Computed values

Calculations on LiFeSi2O6 in C2 with r2SCAN+U yield a V/N of 13.5 A^3/atom. In the lab, LiFeSi2O6 (C2/c) shows a volume of 10.39 Å³/atom (diffraction).